Calculated properties

Compound, Symmetry, Case, Method, Remark, Result, measured
C₂Co₆MgTi, P4/mmm, [100] axis strained uniaxially by +2%, MACE-MPA-0 (machine-learned potential), -, strain energy 3.819 meV per atom; uniaxial stress (tension positive) 5.707 GPa, -
AlGaIn₂O₆, Cm, -, LDA, doubtful, hole effective mass m_h* harmonically averaged over directions 3.735 mₑ, -
AlN₆Sc₅, C2/m, biaxially strained by +1% in the (001) plane, PBE, -, first-shell N bond distance (max.) 2.337 angstrom; out-of-plane strain normal to (001) -0.421 %, -
Ba₃P₂SZn, P4/mmm, under 1 GPa, PBE, -, theoretical smallest direct gap 0.771 eV, -
GeMg₂O₄Zn, P4mm, -, PBE, -, mean atomic volume 12 A^3/atom, -
NbO₅Ta, I4mm, -, PBE, -, theoretical electronic band gap 1.3 eV, -
trigonal Te, P3121, +1% biaxial strain in the (0001) plane, PBE, doubtful: the gap is so narrow that the bands may be inverted, effective mass of electrons 0.06 mₑ, unstrained Te (P3121): electron mass 0.08 m_e (density-of-states)
scandium aluminate, R32, biaxially strained by -1.5% in the (112̄0) plane, MACE-MPA-0+D3(BJ) (machine-learned potential), -, strain energy 5.170 meV per atom; direction-averaged in-plane stress σ_ip (positive for tension) -5.567 GPa, -
Cd2C, Fm-3m, -, r2SCAN, -, lowest ω_opt(Γ) (< 0 if imaginary) 141.2 cm⁻¹, -
Sn4S5Se3, Cm, -1.5% biaxial strain in the (001) plane, PBE, -, effective mass of electrons 0.38 mₑ, -
HfSiC2, R3m, at 9 GPa, PBE, -, lowest ω_opt(Γ) (< 0 if imaginary) 119.3 cm⁻¹, -
KNa₅S₆, Amm2, -, LDA, -, effective mass of electrons 0.34 mₑ, -
GeSi₃Sn₂, Imm2, -, GFN1-xTB (tight binding), -, mean atomic volume 25 A^3/atom, -
C₂N₄OY₂, C2/c, -, PBE, -, mean atomic volume 12 A^3/atom, -
WMo3S6Se2, Cm, +1.5% biaxial strain in the (100) plane, GFN1-xTB (tight binding), doubtful: it relaxed to a cell whose proportions differ from the given one's by over 8%, effective mass of electrons 0.84 mₑ, -
ZnHg5Te6, P31m, -, Stillinger-Weber (force field), -, bulk modulus B_0 44 GPa, -
AlB2-type LuB2, P6/mmm, -, rSCAN, -, electronic DOS in a window of about ±0.2 eV centered on the Fermi energy 0.262 states/eV per atom; average v_F 7.254 10⁵ m/s, -
SrCaAsI, Pmm2, +1% biaxial strain in the (001) plane, HSE03, -, theoretical electronic band gap 1.1 eV, -
CrCsS₂, R3̄m, -, MACE-MPA-0 (machine-learned potential), -, lowest ω_opt(Γ) (< 0 if imaginary) 71.11 cm⁻¹, -
VTaGe2, R-3m, -, MACE-MPA-0 (machine-learned potential), -, mean atomic volume 17 A^3/atom, -
PbTiO3, I4/mcm, -, LDA+U, -, theoretical smallest direct gap 1.944 eV, -
RbRu2Ge2, Fddd, +1% biaxial strain in the (100) plane, PBE, doubtful, electronic DOS in a window of about ±0.2 eV centered on the Fermi energy 0.523 states/eV per atom, -
Fe₂GaIr, Fm3̄m, -, PBEsol, -, electronic DOS in a window of about ±0.2 eV centered on the Fermi energy 1.128 states/eV per atom; average v_F 2.758 10⁵ m/s; spin polarization near the Fermi level -49.56 %; maximum atom-resolved spin moment 2.205 μ_B, -
Co2P, Fm-3m, -, r2SCAN, -, lowest ω_opt(Γ) (< 0 if imaginary) 314.7 cm⁻¹, -
Co7Ge2Si2, P3m1, +2% biaxial strain in the (10-10) plane, LDA, -, mean atomic volume 11 A^3/atom, -
N₆NbTa₅, R3, under 3 GPa, PBE, -, theoretical electronic band gap 0.0 eV, -
Ga₃P₂Sb, I4̄m2, "ε_biax = -4.5% in the (110) plane, all other strains zero", PBE, -, theoretical smallest direct gap 0.391 eV, "Ga3P2Sb (alloy, F-43m): band gap 1.7 eV (film, spectroscopic ellipsometry)"
F₆FeK₃, Fm3̄m, -, PBEsol, -, ΔH_f -2.6 eV atom⁻¹, -
rock-salt lead(II) selenide, -, [110] axis strained uniaxially by +3%, GFN1-xTB (tight binding), -, strain energy 4.751 meV per atom; uniaxial stress (tension positive) 1.984 GPa, -
cubic SRO, Pm3̄m, -, PBE, -, C44 67.52 GPa; Poisson's ratio (Hill) 0.285; longitudinal sound velocity v_l (polycrystalline) 6.580 km s⁻¹; polycrystalline shear wave velocity 3.608 km s⁻¹; Debye temperature from elastic wave velocities 516.7 K, "SrRuO3 (Pnma): Poisson's ratio 0.343 (polycrystal, 97% dense, ultrasonic pulse-echo), longitudinal speed of sound 6.312 km/s (polycrystal, 295 K, experimental column of Table IV), transverse speed of sound 3.08 km/s (at 97% of the theoretical density, at room temperature, by ultrasonic pulse-echo, on a sintered polycrystal); SrRuO3 (orthorhombic distorted perovskite, Pnma): Debye temperature 368 K (ceramic, calorimetric, thermal relaxation calorimetry)"
Li₂N₂Sn, P3̄m1, -, PBEsol, -, a-axis length 3.257 angstrom; cell length c 5.441 angstrom; theoretical density 5.335 g/cc; average nearest-neighbour interatomic distance 2.093 angstrom; distance from nitrogen to the closest atom in its first coordination shell 2.054 angstrom; first-shell N bond distance (max.) 2.249 angstrom, -
calcite LuBO3, R-3c, -, PBEsol, -, hole effective mass m_h* harmonically averaged over directions 1.264 mₑ, -